DFT results

PBE+D3(BJ) predicts that Nb3WS8 (space group No. 187) has a unit cell dimension a of 3.262 Å, a lattice parameter c of 23.91 Å, a density ρ of 5.418 g/cc, a ⟨dNN⟩ of 2.449 Å, a shortest bond length from S to its first coordination sphere of 2.429 Å and a maximum distance from S to its first-shell neighbors of 2.459 Å.

HSE06 hybrid DFT gives TiSnPb2O6 (space group No. 99) (at 6 GPa) a computed minimum vertical band gap of 3.181 eV.

r2SCAN meta-GGA gives NbSnTiSe6 (space group No. 8) a computed Eg of 0.00 eV.

PBE0@PBE gives WMoO6 (space group P21/m) a computed minimum vertical band gap of 4.162 eV.

r2SCAN meta-GGA predicts that Ag3LaBa2O7 (space group No. 47) has a DOS near EF (about ±0.4 eV) of 0.168 states/eV per atom.

DFT (PBE) gives Cr2MoSi6 (space group No. 21) (-0.5% biaxial strain in the (001) plane) an energy relative to the unstrained structure of 0.837 meV atom⁻¹ and a half-trace of the in-plane stress tensor (compression negative) of -2.096 GPa.

GFN1-xTB (tight binding) predicts that fluorite-type cobalt disilicide (-1.2% uniaxial strain along [111]) has a volume of 13.6 Å³/atom. Experimentally, unstrained CoSi2 (Fm-3m) has a volume of 12.87 Å³/atom (diffraction).

PET-MAD-S 1.6 (machine-learned potential) gives Hf3MoC4 (space group R-3m) (+1.5% biaxial strain in the (0001) plane) an energy relative to the unstrained structure of 8.576 meV atom⁻¹ and a half-trace of the in-plane stress tensor (compression negative) of 7.587 GPa.

PET-MAD-S 1.6 (machine-learned potential) gives Y2ScInN4 (space group C2/m) (+2% biaxial strain in the (100) plane) a volume of 13.7 Å³/atom.

r²SCAN+rVV10 predicts that WTaS2Se2 (space group No. 156) has a volume of 20.1 Å³/atom.

DFT (PBE) gives beta-silicon nitride (+2.4% uniaxial strain along [1-100]) a lowest zone-center optical phonon frequency (negative if imaginary) of 177.1 cm-1, a ⟨ε∞⟩ of 4.297 and a polarization-averaged long-wavelength refractive index of 2.073. When unstrained Si3N4 (P63/m) is measured, the electronic permittivity is 4. When unstrained Si3N4 (β, P63/m) is measured, the refractive index is 2.04 (single crystal, at 589 nm, along c, immersion).

r2SCAN meta-GGA predicts that hafnium silicate (HfSiO4) (space group No. 65) has a me* of 0.56 m₀.